Simulation summary

Cu2S (space group P4_32_12, no. 96) | r²SCAN+rVV10 | volume 14.3 Å³/atom [experimental value: volume = 15.02 Å³/atom (diffraction)]
La4Sb3H3 (space group I-43d, no. 220) | r2SCAN | magnetic moment 0.00 μB/atom
Ti6Pt7Ge5Sb2 (space group P1, no. 1) | r2SCAN | bulk modulus 146 GPa
Zn7Al22O40 (space group C2, no. 5) | HSE06 | computed band gap 5.78 eV
La2CrRuO6 (space group P2_1/c, no. 14) | r2SCAN | volume 12.2 Å³/atom
LaSb (space group P6_3/mmc, no. 194) | HSE06 | computed least direct gap 0.62 eV | computed band gap with spin-orbit coupling 0.06 eV [experimental value: LaSb (NaCl type, Fm-3m): band gap = 0 eV (a metal, no gap)]
MgPt5Ag2 (space group P4/mmm) | r2SCAN | formation energy -0.29 eV/atom
Cs8(SH)4(SeH)3(OH) (space group Pm, no. 6), no spin | r²SCAN+rVV10 | computed least direct gap 3.68 eV